Computed values

pyrochlore Ge2O7Y2 by DFT-PBEsol => ΔHf -2.72 eV atom⁻¹
Hf15O32W(11-1) slab in P1 by DFT-r2SCAN => E_surf 1.78 J/m^2
Be8C5Mg2 in I4/mmm by DFT-r2SCAN => ΔHf -0.14 eV atom⁻¹
Mn2NaSi2Te6 in P-31c by DFT-r2SCAN => largest atom-resolved magnetic moment 4.46 μB, μ0M 0.34 T, magnitude of the spin polarization at the Fermi level 97 %, energy by which FM order is favored over the best competing order 48 meV per magnetic atom
Al9Ir3Sc2 in C2/c by r2SCAN, quasi-harmonic to first order => mean linear thermal expansion coefficient at 300 K from r2SCAN 8.3 10⁻⁶/K, mean linear CTE (300–1000 K, r2SCAN) 9.2 10⁻⁶/K, r2SCAN-calculated mean Grüneisen constant at 300 K 1.54, r2SCAN thermal pressure coefficient at 300 K 3.54 MPa/K
As20Ga25K9 in P-43m by r2SCAN+rVV10 => atomic volume 23.0 A^3/atom
NiO2Sr in Pmmm by r2SCAN+U => net magnetic moment μ 0.00 μB per atom
rhombohedral AlF3 by DFT-r2SCAN => rigidity modulus 70 GPa, elastic modulus (E) 140 GPa
Ba3Ca4Cl2H12 in P-6 by DFT-r2SCAN => atomic volume 15.9 A^3/atom
BiCuS3Sr in Pnma by DFT-r2SCAN => rigidity modulus 26.9 GPa, elastic modulus (E) 68.7 GPa
MoPt2-type Pt2W by DFT-r2SCAN => atomic volume 15.2 A^3/atom
RaZrO3 in Pm-3m by r2SCAN+rVV10 => ΔHf -3.60 eV atom⁻¹
ordered Na0.5Li0.5CaMnV2P3O12 in P1 by r2SCAN+U => bulk modulus B 110 GPa
O8P2V3 in R-3m, neutral vanadium vacancy by r2SCAN+U => vacancy-induced change in total magnetic moment 1.77 μB
vaterite-type BGdO3 in C2/c by DFT-r2SCAN (remark: the magnetic order is undecided) => largest atom-resolved magnetic moment 6.87 μB, μ0M 0.00 T, energy by which FM order is favored over the best competing order -2 meV per magnetic atom; vs lab value: saturation moment per atom 1.32 μB (powder, 2 K, magnetisation saturated in 9 T)
BeCaP4Si2 in Pc by DFT-HSE06 => theoretical band-gap energy 2.22 eV
Ge6Ni6P in Pmn21 by DFT-r2SCAN => atomic volume 14.0 A^3/atom
MgPt2Sb2Ti in I-42d by r2SCAN+rVV10 => rigidity modulus 57 GPa, elastic modulus (E) 150 GPa
Ca3CdSe4 in I4/mmm by r2SCAN+rVV10 => atomic volume 25.1 A^3/atom
Ag3Nb4O12 in P-1 by DFT-r2SCAN => atomic volume 13.2 A^3/atom
CaNiSi(001) slab in P4/nmm, slab: large by DFT-r2SCAN => Ead of H using r²SCAN -0.15 eV, Ead of N using r²SCAN -1.32 eV, r²SCAN adsorption energy difference ΔE_H* − ΔE_N* 1.17 eV
BaHfSe3 in Pnma by r2SCAN+rVV10 => atomic volume 27.6 A^3/atom
BiS in P-3m1 by r2SCAN+rVV10 => ΔHf -0.34 eV atom⁻¹
Ir4Pt4TaW3(001) slab in Amm2 by DFT-r2SCAN => E_surf 2.42 J/m^2
BiNa2O6Sb in R3 by DFT-HSE06 => atomic volume 13.7 A^3/atom
orthorhombic GeN2Zn by r2SCAN+rVV10 => bulk modulus B 190 GPa
Y3AlC3 in Pnma, neutral Al vacancy, Al-rich by DFT-r2SCAN => defect formation enthalpy ΔHf 4.05 eV
In2Al4As6H in P1 by r2SCAN+rVV10 => theoretical band-gap energy 0.00 eV
Ir8NaO48Sr15Ta8(111) slab in P1 by DFT-r2SCAN => E_surf 1.42 J/m^2
1T-Se2V in P-3m1 by r2SCAN+rVV10 => ΔHf -0.85 eV atom⁻¹
ordered Sn0.125Ge0.75Si0.125 in R3m by r2SCAN+rVV10 => rigidity modulus 50 GPa, elastic modulus (E) 121 GPa
Cu4ZnGa2GeS8 in P-42m, (102) surface by r2SCAN+rVV10 => E_surf 0.79 J/m^2